| Compound | Symmetry | System | measured | Theory | Remark | Result |
|---|---|---|---|---|---|---|
| tetragonal CoRuSi2 | P4/mmm | - | - | DFT-r2SCAN | - | in-plane ρλ product 10.11 10⁻¹⁶ Ω m²; ρλ along the c-axis 30.91 10⁻¹⁶ Ω m² |
| cubic Au5Ca | F-43m | - | - | SCAN | - | density of states N(E) averaged over approximately E_F ± 0.2 eV 0.292 states/eV per atom |
| low cristobalite (silica) | - | P = 3 GPa | SiO2 (P41212) at ambient pressure: a = 4.982, c = 6.963 Å (338 K, diffraction); SiO2 (low cristobalite, P41212) at ambient pressure: density = 2.3 g/cm³ (296 K) | DFT-PBEsol | - | length of lattice vector a 4.800 angstrom; cell parameter along the c axis 6.547 angstrom; crystal density 2.646 g/cm3; average nearest-neighbor distance ⟨d_NN⟩ 1.620 angstrom; min. O–1NN distance 1.620 angstrom; first-shell O bond distance (max.) 1.623 angstrom |
| IrCuAl | F-43m | - | - | DFT-PBEsol | - | bulk modulus B_0 173 GPa |
| trigonal ordered ZnS0.5Te0.5 | P3m1 | under biaxial strain of -1% in the (0001) plane | - | HSE06@PBE | - | calculated minimum direct band gap 1.051 eV |
| otavite (cadmium carbonate) | R-3c | P = 3 GPa | - | PET-OMAD-S (machine-learned potential) | - | average lattice thermal conductivity at room temperature 3.969 W/(m K); κ_ph(300 K) perpendicular to the c axis 3.906 W/(m K); lattice thermal conductivity κ_L along c at room temperature 4.095 W/(m K); orientation-averaged phonon thermal conductivity at room temperature for isotopically pure material 3.999 W/(m K) |
| hexagonal Ga2Y | P6/mmm | under biaxial strain of +1.2% in the (0001) plane | unstrained Ga2Y (P6/mmm): volume = 21.10 Å³/atom (diffraction) | DFT-PBEsol | - | volume per atom 20.5 A^3/atom |
| CuAuSn | I4/mmm | - | - | PET-OMAD-S (machine-learned potential) | without LO-TO splitting | highest Γ-point phonon frequency 179 cm⁻¹ |
| tetragonal AgCu2Rh | P4/mmm | - | - | DFT-r2SCAN | - | lowest ω_opt(Γ) (< 0 if imaginary) 40.59 cm⁻¹ |
| niobium | - | P = 8 GPa | Nb (Im-3m) at ambient pressure: volume = 18.56 Å³/atom (diffraction) | DFT-PBEsol | - | volume per atom 16.8 A^3/atom |
| GaBAs2 | R-3m | - | - | DFT-r2SCAN | - | calculated bandgap 0.00 eV |
| antifluorite Li2S | Fm-3m | at 20 GPa | Li2S (Fm-3m) at ambient pressure: highest zone-centre phonon = 373 cm⁻¹ (powder, Raman spectroscopy) | DFT-PBE | without LO-TO splitting | highest Γ-point phonon frequency 527 cm⁻¹ |